Within HSE, Lu₂O₆TiZn (No. 148) is found to have a volume of 11.7 Å³/atom.
Within RPA@r2SCAN, MgZrF6 (Fm-3m) is found to have an energy of formation of -3.86 eV/atom.
Within SevenNet-l3i5 (machine-learned potential), AlLiO₆Sn₂ (No. 146) is found to have an energy of formation of -2.04 eV/atom.
Within HSE, Ga₃InPSb₃ (No. 156) (uniaxial [11̄00] strain of -3%) (remark: doubtful) is found to have a calculated band gap of 0.26 eV.
GaAlSb2 (P2/m) was studied in SCAN+rVV10, where its calculated band gap equals 0.00 eV.
CsLuSTe (No. 160) was studied in PET-OMat-S (machine-learned potential), where its bulk modulus equals 34 GPa.
Pt3Cu2 (R-3m) was studied in r²SCAN, where its lowest optical phonon at the zone centre (negative if imaginary) equals 45.10 cm⁻¹.
Within PBEsol+D3, AlBGa₂N₄ (No. 111) is found to have an energy of formation of -0.81 eV/atom.
Within SCAN, HfMo₂Te₈W (No. 5) (remark: doubtful: it includes the strain energy of another functional's geometry) is found to have an energy of formation of -0.25 eV/atom.
Within r²SCAN, cuprite dicopper oxide ((110)-plane biaxial strain: +3%) is found to have a lowest optical phonon at the zone centre (negative if imaginary) of 66.69 cm⁻¹.
niobium mononitride (NbN) (No. 189) was studied in r²SCAN, where its lattice constant c equals 2.907 Å, its density equals 7.745 g/cm³, its mean distance to the nearest neighbour equals 2.085 Å and its mean distance from Nb to its 3 nearest neighbours equals 2.128 Å. Experiment gives NbN (phase not stated) a density of 8.4 g/cm³ (298 K).
Within HSE12s, In₃Pd₂Pt (No. 164) is found to have a volume of 17.5 Å³/atom.
B20 RhSn was studied in PBEsol+DMFT, where its largest lasting moment of a d shell in the paramagnet equals 0.000 μB, its largest instantaneous moment of a d shell equals 1.143 μB and its mass enhancement of the quasiparticles equals 1.098.
AgAuPdZr (No. 47) (lattice parameters set to ZrRhPdAu values) was studied in r²SCAN, where its mean distance to the nearest neighbour equals 2.775 Å and its mean distance from the Ag site to its 12 nearest neighbours equals 2.849 Å.
Within SevenNet-0 (machine-learned potential), Bi₂Ga₄GeSe (No. 121) is found to have a bulk modulus of 34 GPa.
AsBSi₂ (No. 122) ((001)-plane biaxial strain: +1.5%) was studied in HSE, where its calculated band gap equals 0.63 eV.
Within MACE-MPA-0 (machine-learned potential), OTi₄ (No. 221) is found to have a longitudinal speed of sound in a polycrystal of 6.501 km/s, a transverse speed of sound in a polycrystal of 3.223 km/s and an elastic Debye temperature of 448.6 K.
Within DSH, magnesium telluride (MgTe) (No. 166) (uniaxial [112̄0] strain of -2%) is found to have a calculated band gap of 3.39 eV. As measured, unstrained MgTe (F-43m) has a band gap of 3.6 eV.
Al₂NiPtTi₂ (No. 187) was studied in LAK (remark: doubtful: it includes the strain energy of another functional's geometry), where its energy of formation equals -0.70 eV/atom.
Al₂As₃Ga (No. 21) was studied in PET-OMAD-S (machine-learned potential), where its elastic Debye temperature equals 344.3 K.
Within GGA-PBEsol, MgGa4O7 (C2/c) (at 1.5 GPa) (remark: without LO-TO splitting) is found to have a top optical phonon of 780 cm-1.
Within HSE, AsRhSe (No. 198) (external pressure of 10 GPa) (remark: without LO-TO splitting) is found to have a top optical phonon of 318 cm-1.
Within PET-OMAD-S (machine-learned potential), AlInMg₆ (No. 38) (remark: without LO-TO splitting) is found to have a top optical phonon of 258 cm-1.
Pb₃Se₂Te₃Zn₂ (No. 8) was studied in rev-vdW-DF2, where its mean electron mass equals 0.21 m_e.
AuBa₂N (No. 166) was studied in GGA-PBEsol, where its lowest optical phonon at the zone centre (negative if imaginary) equals 54.64 cm⁻¹.
GeSiC2 (P-4m2) was studied in PBEsol on HSE06 bands+SOC, where its electron mobility at 300 K (along c) equals 2089 cm²/(V s) and its electron mobility at 300 K (normal to the strained plane) equals 2089 cm²/(V s).
Within r2SCAN+rVV10+SOC, FRuS (No. 156) is found to have a density of states within about 0.2 eV of the Fermi level of 0.453 states/eV per atom, a largest spin moment on one atom of 0.629 μB and a largest orbital moment on one atom, in size of 0.014 μB.
InNY₃ (No. 221) (+2.25% biaxial strain in (001), no Poisson relaxation) was studied in AM05, where its density of states within about 0.2 eV of the Fermi level equals 0.407 states/eV per atom, its energy relative to the unstrained cell equals 14.90 meV/atom and its mean in-plane stress, positive in tension equals 4.558 GPa.
plattnerite (lead(IV) oxide) (uniaxial [100] strain of -0.75%) was studied in GGA-PBEsol (remark: without LO-TO splitting), where its top optical phonon equals 616 cm-1. As measured, unstrained PbO2 (P42/mnm) has a highest zone-centre phonon of 653 cm⁻¹ (Raman).
Within GGA-PBEsol, SbSc₃Se₂ (No. 71) (external pressure of 0.5 GPa) (remark: without LO-TO splitting) is found to have a top optical phonon of 284 cm-1.
Within HSE06+D3(BJ), InGeS3 (P-31m) is found to have a mean electron mass of 0.20 m_e.
Within DFT-LDA, magnesium carbodiimide (MgCN₂) (No. 122) (remark: doubtful: it includes the strain energy of another functional's geometry) is found to have an energy of formation of -0.68 eV/atom. Experiment gives MgCN2 (R-3m) a formation enthalpy of -60.3 kcal/mol (298 K).